Simulation summary

Measurements on Cu (Fm-3m) find a volume of 11.81 Å³/atom (diffraction). Within WC, fcc Cu is found to have a mean atomic volume of 11.3 A^3/atom. PtCu2NiSi4 [Pm] was studied in PBE, where its mean atomic volume equals 13.8 A^3/atom.